{"formula": "SrTiO3", "sg": "Pm-3m, #221", "case": "at the lattice parameters of SrHfO3", "observed": "unstrained SrTiO3 (cubic perovskite, Pm-3m): smallest direct gap 3.75 eV", "xc": "GW (G0W0@PBE)", "computed minimum vertical band gap [eV]": 3.265}
{"formula": "Bi2Te3", "sg": "R-3m, #166", "xc": "MACE-MPA-0+D3(BJ) (machine-learned potential)", "softest optical mode frequency at q = 0 (negative if unstable) [cm-1]": 43.04}
{"formula": "GaAlNP", "sg": "P3m1, #156", "xc": "PBE", "atomic volume [Å^3/atom]": 15.7}
{"formula": "MnS2", "sg": "Fd-3m, #227", "case": "FM spin arrangement", "observed": "MnS2 (pyrite, Pa-3): ordered moment 5 μB (for Mn)", "xc": "HSE06", "largest local spin magnetic moment μ_spin [μ_B]": 3.332}
{"formula": "rock-salt HfN", "sg": "Fm-3m", "observed": "volume 11.53 Å³/atom (diffraction)", "xc": "TPSS", "atomic volume [Å^3/atom]": 11.6}
{"formula": "ordered PbS0.5Te0.5", "sg": "R3m, #160", "xc": "HSEsol", "computed VBM–CBM gap [eV]": 1.01}
{"formula": "TiF2", "sg": "Fm-3m, #225", "xc": "revPBE", "magnetic moment [Bohr magnetons per atom]": 0.67}
{"formula": "ordered Ca0.5Sr0.5TiO3", "sg": "Amm2, #38", "case": "ε_biax = -1% in the (001) plane", "xc": "rigid-ion Morse (force field)", "remark": "doubtful", "strain energy [meV per atom]": 2.685, "average in-plane stress (tensile positive) [GPa]": -3.738}
{"formula": "GeSi2N4", "sg": "Pm", "case": "+1.5% biaxial strain in the (001) plane", "xc": "PBEsol", "directional harmonic mean hole mass ⟨1/m_h*⟩⁻¹ [m_e]": 1.097, "strain energy [meV per atom]": 6.083, "average in-plane stress (tensile positive) [GPa]": 5.929}
{"formula": "HfTe2", "sg": "P-3m1, #164", "xc": "LDA", "remark": "without LO-TO splitting", "top zone-centre optical mode [cm-1]": 185}
{"formula": "Ag3NbSe4", "sg": "Imm2, #44", "xc": "PBEsol", "heat of formation [eV atom⁻¹]": -0.23}
{"formula": "Sr2NCl", "sg": "R-3m, #166", "case": "ε_biax = -1% in the (0001) plane", "observed": "unstrained Sr2NCl (R-3m): volume 22.81 Å³/atom (diffraction)", "xc": "PBEsol", "atomic volume [Å^3/atom]": 22.1}
{"formula": "NbNi9In2", "sg": "P4/mmm, #123", "xc": "PBE", "remark": "doubtful: it includes the strain energy of another functional's geometry", "heat of formation [eV atom⁻¹]": -0.16}
{"formula": "Ti2N2FBr", "case": "2D sheet, both in-plane lattice constants changed by +1.5%", "xc": "RPBE", "remark": "doubtful", "electron affinity (EA) [eV]": 5.83}
{"formula": "ordered ZnS0.625Se0.375", "sg": "P3m1, #156", "xc": "GLLB-SC", "m_e* [m_e]": 0.17}
{"formula": "ScNbPSe2", "sg": "R3m", "case": "on the lattice of ScNbPTe2", "xc": "optB88-vdW", "electronic density of states near the Fermi level (within about 0.2 eV) [states/eV per atom]": 0.535}
{"formula": "Hf3Zr2Si4N", "sg": "R3m", "xc": "LAK", "electronic density of states near the Fermi level (within about 0.2 eV) [states/eV per atom]": 0.403}
{"formula": "InGa2AlS6", "sg": "Cm", "xc": "HSE06@PBE", "computed VBM–CBM gap [eV]": 2.03}
{"formula": "ordered Hf0.5Zr0.5As2", "sg": "Pmn21, #31", "case": "ε_biax = +3% in the (100) plane", "xc": "rSCAN", "computed VBM–CBM gap [eV]": 0.00}
{"formula": "ilmenite ZnSnO3", "xc": "LDA", "heat of formation [eV atom⁻¹]": -1.85}
{"formula": "MoCr2Si6", "sg": "C222, #21", "xc": "PBE", "remark": "doubtful: the gap is so narrow that the bands may be inverted", "m_e* [m_e]": 0.66}
{"formula": "yavapaiite-type BaSnP2O8", "observed": "optical gap 3.65 eV (UV absorption edge, UV-Vis absorption)", "xc": "HSE06@PBE", "computed minimum vertical band gap [eV]": 5.997}
{"formula": "Al4PAs3", "sg": "Pmm2", "xc": "LAK", "shear modulus (VRH average) [GPa]": 50.07, "VRH Young's modulus [GPa]": 123.6, "ν (Hill average)": 0.234, "Vickers hardness predicted by an empirical model [GPa]": 7.561, "longitudinal acoustic velocity (polycrystalline average) [km/s]": 6.599}
{"formula": "Ti2ZrS3Se3", "sg": "P3m1, #156", "case": "ε_[1-100] = +3%, uniaxial", "xc": "rev-vdW-DF2", "strain energy [meV per atom]": 5.393, "σ_uniaxial (tensile > 0) [GPa]": 2.938}
{"formula": "TaWMo2Si8", "sg": "I-4m2, #119", "xc": "r²SCAN", "computed VBM–CBM gap [eV]": 0.00}
{"formula": "Sn5Cd3O8", "sg": "Cm, #8", "case": "(001) plane strained biaxially by +2.4%, remaining dimensions unchanged", "xc": "rVV10", "mean NN distance [Å]": 2.162, "minimum first-shell coordination distance d_min of Cd [Å]": 2.251, "largest Cd–ligand distance in the first coordination shell [Å]": 2.785}
{"formula": "CoNiSi2Ge2", "sg": "R-3m, #166", "xc": "PBEsol", "length of lattice vector a [Å]": 3.864, "lattice parameter c [Å]": 19.10, "volumetric mass density [g/cc]": 6.438, "mean NN distance [Å]": 2.340}
{"formula": "AgReO4 scheelite", "xc": "RPBE", "m_e* [m_e]": 1.08}
{"formula": "ordered Ba0.5Sr0.5HfO3", "sg": "R3m, #160", "xc": "PBEsol", "m_e* [m_e]": 0.47}
{"formula": "NbMoS4", "sg": "P2/m, #10", "xc": "PBE+D3(BJ)", "heat of formation [eV atom⁻¹]": -0.93}
{"formula": "1T-SnSSe", "xc": "PBE+D3(BJ)", "length of lattice vector a [Å]": 3.754, "lattice parameter c [Å]": 5.910, "volumetric mass density [g/cc]": 5.290, "mean NN distance [Å]": 2.643}
{"formula": "ordered Sn0.5Si0.5O2", "sg": "Cmmm, #65", "case": "ε_biax = +3% in the (010) plane", "xc": "MACE-MPA-0 (machine-learned potential)", "atomic volume [Å^3/atom]": 10.8}